Simulation summary

Q: What does r2SCAN give for Ni5Cu (P-6m2) ((0001) in-plane biaxial strain of +0.75%)?
A: The V/N is 10.8 Å³ per atom.

Q: What does r2SCAN give for Hf2PtNi3Al2 (P3m1)?
A: The V/N is 14.9 Å³ per atom.

Task: estimate the r2SCAN result for NiAg6 (R-3m).
Answer: V/N 16.4 Å³ per atom

Task: estimate the PBEsol result for Li2MgSiTe4 (I-4).
Answer: V/N 30.1 Å³ per atom

Task: estimate the PBEsol result for post-perovskite diiron trioxide ((010) in-plane biaxial strain of +2.4%) (remark: doubtful).
Answer: V/N 8.8 Å³ per atom
Experiment gives unstrained Fe2O3 (R-3c) a volume of 10.06 Å³/atom (diffraction).

Task: estimate the r2SCAN result for Cr3Ge (Fm-3m) ((111) in-plane biaxial strain of -1%).
Answer: V/N 13.0 Å³ per atom

Q: What does HSE06 give for HfTiZr2O2 (P1)?
A: The V/N is 14.8 Å³ per atom.

Task: estimate the MACE-MPA-0 (machine-learned potential) result for BeCd3S2Te2 (R3m).
Answer: V/N 27.8 Å³ per atom

Task: estimate the optB86b-vdW result for PbSnGePAs (P1).
Answer: V/N 26.8 Å³ per atom

Q: What does SevenNet-l3i5 (machine-learned potential) give for Ca3Ag4In2 (C2/m)?
A: The V/N is 24.9 Å³ per atom.

Task: estimate the PBEsol result for Na6Si2O7 (hexasodium disilicate) (P2/c) ((001) in-plane biaxial strain of +2%).
Answer: V/N 13.3 Å³ per atom

Task: estimate the PBEsol result for Fe12Ga2SiGe (I4/mmm) (treated as non-magnetic).
Answer: V/N 10.8 Å³ per atom

Task: estimate the Stillinger-Weber (force field) result for ZnHg2Te3 (Cmc21).
Answer: V/N 31.8 Å³ per atom

Q: What does PBEsol give for BaIrGeO6 (P312) ((0001) in-plane biaxial strain of +2%) (remark: doubtful)?
A: The V/N is 14.8 Å³ per atom.

Task: estimate the SCAN result for AlBPSb (Pm) ((001) in-plane biaxial strain of -3%).
Answer: V/N 18.5 Å³ per atom

Task: estimate the MACE-MPA-0+D3(BJ) (machine-learned potential) result for Zr4N2O5 (I4cm).
Answer: V/N 12.1 Å³ per atom

Q: What does PBEsol give for wurtzite-stannite Cu2CdGeS4 (Pmn21) (+0.5% biaxial strain in the (010) plane)?
A: The V/N is 19.5 Å³ per atom.
When unstrained Cu2CdGeS4 (Pmn21) is measured, the volume is 19.85 Å³/atom (diffraction).

Task: estimate the PBEsol result for Li2Au2SeS (C2/m) ((010) in-plane biaxial strain of +0.5%).
Answer: V/N 23.5 Å³ per atom

Q: What does LDA give for Zn8Sn (I4/mmm)?
A: The V/N is 14.3 Å³ per atom.

Task: estimate the PBEsol result for Hf4Ru5Zn (P4/mmm).
Answer: V/N 15.9 Å³ per atom

Q: What does PET-MAD-S 1.6 (machine-learned potential) give for WMo2Pt (Amm2)?
A: The V/N is 15.6 Å³ per atom.

Q: What does MACE-MPA-0 (machine-learned potential) give for ScAl3N4 (R3m) ((11-20) in-plane biaxial strain of -0.75%)?
A: The V/N is 11.5 Å³ per atom.

Q: What does PBEsol give for SrNiO3 (P63mc)?
A: The V/N is 11.9 Å³ per atom.

Q: What does r2SCAN give for Al4NAs3 (Amm2) (at p = 8 GPa)?
A: The V/N is 17.7 Å³ per atom.